{"formula": "hexagonal gallium mononitride", "case": "+0.75% equibiaxial strain in (0001)", "xc": "HSE06@PBE", "theoretical band gap [eV]": 3.1, "lab value": "unstrained GaN (wurtzite, P63mc): band gap = 3.5 eV (300 K)"}
{"formula": "antifluorite Na2S", "sg": "Fm-3m", "xc": "HSE", "theoretical band gap [eV]": 3.5}
{"formula": "D022 vanadium trialuminide", "case": "ε_[110] = -1.6%, uniaxial", "xc": "LDA", "theoretical band gap [eV]": 0.0}
{"formula": "antifluorite disodium selenide", "case": "-2% equibiaxial strain in (110)", "xc": "GW (G0W0@PBE)", "theoretical band gap [eV]": 3.7}
{"formula": "MgSe", "sg": "Cmc21", "xc": "HSE06@PBE", "theoretical band gap [eV]": 3.6, "lab value": "MgSe (zinc blende, F-43m): band gap = 4.05 eV (300 K)"}
{"formula": "CaRu2P2", "sg": "I4/mmm", "xc": "GGA-PBE", "theoretical band gap [eV]": 0.0}
{"formula": "delafossite silver indium oxide", "sg": "R-3m, #166", "case": "+3% equibiaxial strain in (0001)", "xc": "GGA-PBEsol", "theoretical band gap [eV]": 0.3, "lab value": "unstrained AgInO2 (α, delafossite, R-3m): band gap = 1.92 eV"}
{"formula": "tetragonal ordered Al0.5Ga0.5Sb", "sg": "P-4m2, #115", "xc": "LDA", "theoretical band gap [eV]": 0.3}
{"formula": "rock-salt magnesium monosulfide", "sg": "Fm-3m, #225", "case": "+3% strain along the [110] axis, no transverse cell relaxation", "xc": "GW (G0W0@PBEsol)", "theoretical band gap [eV]": 3.9}
{"formula": "tetragonal TlMgBi", "sg": "P4/nmm, #129", "xc": "r²SCAN", "theoretical band gap [eV]": 0.2}
{"formula": "rhombohedral Ba2NF", "sg": "R-3m, #166", "xc": "HSE06@PBE", "theoretical band gap [eV]": 2.0}
{"formula": "tetragonal niobium monophosphide (NbP)", "sg": "I41md, #109", "case": "pressurized to 12 GPa", "xc": "LDA", "theoretical band gap [eV]": 0.0, "lab value": "NbP (non-centrosymmetric tetragonal, I41md) at ambient pressure: band gap = 0 eV (metallic, no gap)"}